Calculated properties

formula & symmetry & system & functional & remark & cell volume per atom [Å³/atom] & experiment \\
\hline
SrBaZr2O6 & P4/mmm & - & MACE-MPA-0 (machine-learned potential) & - & 15.1 & - \\
monoclinic FeCo2Ni3 & C2/m & at p = 20 GPa & EAM (force field) & - & 10.1 & - \\
AgInSe2 & I41/amd & - & r2SCAN & - & 22.6 & AgInSe2 (I-42d): volume = 27.27 Å³/atom (diffraction) \\
cubic Hf3N4 & I-43d & - & MACE-MPA-0 (machine-learned potential) & - & 10.7 & volume = 10.75 Å³/atom (diffraction) \\
TaWS4 & P-6m2 & -1% biaxial strain in the (0001) plane & rev-vdW-DF2 & - & 18.4 & - \\
orthorhombic Ti2N2O & Cmc21 & uniaxial strain ε = -3% along [001] & PBE & - & 16.5 & - \\
cubic SrNbO3 & - & +2.4% biaxial strain parallel to (001) & PBE & - & 13.9 & unstrained SrNbO3 (Pnma): volume = 13.07 Å³/atom (diffraction) \\
orthorhombic ScHf2Nb & Pmm2 & - & PBEsol & - & 20.8 & - \\
orthorhombic ordered Y2Hf0.5Zr0.5O5 & Amm2 & +1.5% biaxial strain parallel to (100) & PBE & - & 16.1 & - \\
Ru7Co & Amm2 & +0.5% uniaxial strain along [001] & GFN1-xTB (tight binding) & - & 13.6 & - \\
cubic CuIn5Se8 & F-43m & - & SevenNet-l3i5 (machine-learned potential) & - & 26.5 & - \\
cubic NaLaFeTaO6 & F-43m & - & PBEsol & doubtful & 12.1 & - \\
hexagonal ordered AgGa0.5Al0.5O2 & P-6m2 & - & PET-OMat-S (machine-learned potential) & - & 11.9 & - \\
orthorhombic BeZnSeTe & Pmm2 & +3.6% biaxial strain parallel to (100) & LDA & - & 22.8 & - \\
In2Cd & I4/mmm & - & PBE+D4 & - & 25.3 & - \\
zinc-blende SnC & - & - & optB88-vdW & - & 16.8 & - \\
rhombohedral ordered Mg0.6Zn0.4O & R-3m & - & SevenNet-l3i5 (machine-learned potential) & - & 9.9 & - \\
GaAl4P4As & R3m & at 8 GPa & r2SCAN & - & 19.4 & - \\
monoclinic Sr4VFe8O17 & C2 & - & PBE+U & - & 13.0 & - \\
tetragonal IrPd2NiGe2 & P-4m2 & uniaxial strain ε = +2.4% along [100] & PBEsol & - & 14.4 & - \\
tetragonal ordered Sn0.5Ge0.5 & I-4m2 & - & PBEsol & - & 22.6 & - \\
trigonal LuMn2Sb2 & P-3m1 & - & PET-OMat-S (machine-learned potential) & - & 23.9 & - \\
hexagonal LiZn3B & P6/mmm & at p = 9 GPa & PBE & - & 12.5 & - \\
orthorhombic PbHgSSe & Pmm2 & at p = 6 GPa & PBEsol & - & 22.5 & - \\
tetragonal TiVO4 & P-421m & - & SevenNet-l3i5 (machine-learned potential) & - & 10.5 & - \\
Ta3S2 & Aem2 & -3% biaxial strain in the (100) plane & CHGNet 0.3.0 (machine-learned potential) & - & 17.8 & unstrained Ta3S2 (Aem2): volume = 18.05 Å³/atom (diffraction) \\
monoclinic ordered Ge0.375Si0.625 & Cm & +3% biaxial strain parallel to (100) & GFN1-xTB (tight binding) & - & 24.7 & - \\
hexagonal WNb2CN2 & P-6m2 & - & MACE-MPA-0 (machine-learned potential) & - & 10.7 & - \\
FeCoSi4 & Imma & - & PBE & - & 12.9 & - \\
hexagonal SiC & P-6m2 & - & MACE-MPA-0 (machine-learned potential) & - & 9.6 & SiC (R3m): volume = 10.34 Å³/atom (diffraction) \\
BiTaO2Se2 & P3m1 & - & PBE+D3(BJ) & - & 18.8 & - \\
orthorhombic Sc2In3AlN6 & Fmmm & - & SevenNet-l3i5 (machine-learned potential) & - & 11.9 & - \\